Calculations on Mg3ZnO4 (C2/c) with PBEsol (remark: doubtful: it includes the strain energy of another functional's geometry) yield a formation enthalpy of -2.42 eV per atom.

Calculations on hexagonal BaTiO3 (P63/mmc) (+4.5% shear strain between [0001] and [1-100]) with PBE yield an average nearest-neighbor distance of 2.125 Å, a shortest center-to-vertex distance in the Ba coordination polyhedron of 2.749 Å and a maximum first-shell Ba–neighbour separation r_max of 3.061 Å.

With LDA, we obtain for tetragonal iron cobalt boride FeCoB2 (I-4m2) (biaxially strained by -2.25% in the (001) plane, cell otherwise fixed) a net magnetic moment μ of 0.35 Bohr magnetons per atom.

With LDA, we obtain for monoclinic copper lead oxide Cu2PbO2 (C2/c) a calculated VBM–CBM gap of 0.43 eV. As measured, it has a band gap of 1.7 eV (powder, optical measurement).